DFT results

r2SCAN gives PtAuIn [Pmc21] a 400–700 nm absorption cross section per volume of a sphere in water in the small-particle limit of 27 μm²/μm³ and a 700–1350 nm absorption cross section per volume of a sphere in water in the small-particle limit of 6.2 μm²/μm³.
r2SCAN predicts that Y3Mg3RhIrCu [P-6] has an unscreened plasma frequency of 3.28 eV, a √⟨v_F²⟩ of 3.82 ×10⁵ m/s, a product of resistivity and mean free path of 19.8 ×10⁻¹⁶ Ω m², an ωp,min of 2.70 eV, a maximum plasma frequency of 4.19 eV and a ρλ along the most favorable axis of 11.4 ×10⁻¹⁶ Ω m².
r2SCAN predicts that ZrPdGe [Pnma] has a Vzz at the Zr nucleus of -3.07 ×10²¹ V/m², a quadrupole asymmetry parameter for zirconium of 0.03, a Zr quadrupolar coupling constant CQ (absolute value) of 13.0 MHz, a highest NQR transition frequency for Zr of 3.91 MHz, a Vzz at the Pd nucleus of -1.40 ×10²¹ V/m² and a quadrupole asymmetry parameter for palladium of 0.79.
r2SCAN gives Sr2CuInO3S [P4/nmm] a mh* (ab plane) of 0.91 m0.
r²SCAN+rVV10 gives K2AgUSe4 [P2/m] a magnetic moment per atom of 0.00 μ_B/atom.
r2SCAN gives FeAu3 [P4/mmm] an unscreened plasma frequency of 5.57 eV, a √⟨v_F²⟩ of 6.47 ×10⁵ m/s, a product of resistivity and mean free path of 11.2 ×10⁻¹⁶ Ω m², an ωp,min of 3.86 eV, a maximum plasma frequency of 6.25 eV and a ρλ along the most favorable axis of 8.89 ×10⁻¹⁶ Ω m².
r²SCAN+U+rVV10 gives Cs2RbMn2Br7 [I4/mmm] a valence-band separation Ev1 − Ev2 within the VBM spin channel of 0.00 eV.
r²SCAN+U gives CaMn3O6 [P21/c] a density-of-states mass of conduction electrons of 10 m0, a Nc at 300 K of 8.4e+20 per cm³, an energy difference from the first conduction band to the next with the same spin of 0.00 eV, a hole effective mass of 21 m0, a valence-band density-of-states effective mass of 7.6 m0 and a valence-band effective DOS at 300 K of 5.3e+20 per cm³.
r2SCAN predicts that KCrHfS4 [P2/m] has an absolute value of the spin moment μS at the Cr site (SOC included) of 2.78 Bohr magnetons.
r2SCAN predicts that La5AgTi2O7S5 [Pnma] has a mean atomic volume of 17.9 Å³ per atom. Experimentally, it has a volume of 17.91 Å³/atom (diffraction).
r2SCAN predicts that La7Sb [Fm-3m] has a lanthanum 5d occupation number per atom of 2.3, a centroid of the occupied La 5d PDOS (EF = 0) of -1.02 eV, a lanthanum 4f occupation number per atom of 0.1, a centroid of the occupied La 4f PDOS (EF = 0) of -0.69 eV, an antimony 5s occupation number per atom of 1.5 and a centroid of the occupied Sb 5s PDOS (EF = 0) of -9.15 eV.
r²SCAN shifted to the HSE06 gap gives Cu2Pt3O8 [P-1] a n∞ of 2.70, an electronic dielectric constant of 7.28, a RI at 589 nm of 3.07, a birefringence Δn at long wavelengths of 0.311, an optical birefringence at 589 nm of 0.386 and a direct absorption onset at α = 1 μm⁻¹ of 2.40 eV.
r2SCAN gives La3PtAg [P-1] a DOS at the Fermi level of 0.88 per eV per atom.
r²SCAN+rVV10 predicts that cubic cesium germanium bromide has a Vzz at the Cs nucleus of 0.00 ×10²¹ V/m², a Vzz at the Ge nucleus of 0.00 ×10²¹ V/m², a Vzz at the Br nucleus of 29.9 ×10²¹ V/m², a quadrupole asymmetry parameter for bromine of 0.00, a Br quadrupolar coupling constant CQ (absolute value) of 224 MHz and a highest NQR transition frequency for Br of 112 MHz.
r2SCAN gives SrTbAl3O7 [Cmm2] an average QTAIM charge of Sr of 1.65 e, an average QTAIM charge of Tb of 2.26 e, an average QTAIM charge of Al of 2.55 e and an average QTAIM charge of O of -1.65 e.
r2SCAN predicts that CaIn2Ga4 [Cmcm] has a Vzz at the Ca nucleus of 0.35 ×10²¹ V/m², a quadrupole asymmetry parameter for calcium of 0.88, a Ca quadrupolar coupling constant CQ (absolute value) of 0.348 MHz, a highest NQR transition frequency for Ca of 0.068 MHz, a Vzz at the In nucleus of -12.8 ×10²¹ V/m² and a quadrupole asymmetry parameter for indium of 0.48.
r²SCAN+rVV10 shifted to the HSE06 gap predicts that BGSe [Pmn21] has a RI at 589 nm (along a) of 2.80, a refractive index n along [010] at λ = 589 nm of 2.73 and a refractive index nc at 589 nm of 2.67. Experimentally, BaGa4Se7 (Pc) has a refractive index of 2.6436 (at 587.5 nm, middle principal value, 298 K, prism) and a refractive index of 2.5641 (at 1045 nm, greatest principal value).
r2SCAN gives SrAgGa [P-6m2] a lightness in the CIE L*a*b* color space of 83, a colour parameter a* of 1, a b* of -1 and a chroma C* of 1.
r²SCAN+rVV10 gives Sr4GaP4 [P42/nmc] an unscreened plasma frequency of 1.77 eV, a √⟨v_F²⟩ of 2.38 ×10⁵ m/s, a product of resistivity and mean free path of 39.8 ×10⁻¹⁶ Ω m², an ωp,min of 1.67 eV, a maximum plasma frequency of 1.81 eV and a ρλ along the most favorable axis of 37.3 ×10⁻¹⁶ Ω m².
r2SCAN predicts that Co2Ni5Pd5 [C2/m] has a ΔHf of 0.04 eV/atom.
r2SCAN gives Sc2MnGe2 [C2/m] a resistivity × MFP, worst axis of 95.8 ×10⁻¹⁶ Ω m².
r2SCAN gives chromium monosilicide [P4/nmm] a shear modulus of elasticity of 157 GPa, an elastic modulus of 384 GPa, a Poisson's ratio of 0.22, a density ρ of 5.75 g/cc, a bulk modulus −V(∂P/∂V) of 228 GPa and a universal anisotropy factor AU of 0.80. Measurements on CrSi (P213) find a Young's modulus of 269.78 GPa. Measurements on CrSi (cubic, P213) find a density of 5.42 g/cm³.
r2SCAN predicts that tetragonal PdO [P42/mmc] has a 400–700 nm absorption cross section per volume of a sphere in water in the small-particle limit of 13 μm²/μm³ and a 700–1350 nm absorption cross section per volume of a sphere in water in the small-particle limit of 1.6 μm²/μm³.
r2SCAN gives CaNi2P4 [Fddd] a mean atoms-in-molecules (AIM) basin volume for Ca of 13.9 Å3, a mean atoms-in-molecules (AIM) basin volume for Ni of 13.2 Å3 and a mean atoms-in-molecules (AIM) basin volume for P of 18.2 Å3.